[B3LYP] ε-TeI4 (remark: it relaxed far from the starting structure): a-axis length = 26.784 Å, lattice parameter c = 18.040 Å; vs experiment: a = 16.12, c = 11.2 Å (tetragonal, X-ray diffraction)
[revTPSS] rock-salt YS (#225): a-axis length = 5.514 Å; vs experiment: a = 5.489 Å (powder X-ray diffraction)
[HSE06 hybrid DFT] argyrodite-type Ag7AsS6: a-axis length = 10.599 Å; vs experiment: a = 10.475 Å (diffraction)
[rVV10] TlBiS2 (#166): a-axis length = 4.175 Å, lattice parameter c = 22.188 Å; vs experiment: a = 4.1, c = 21.9 Å (x-ray diffraction)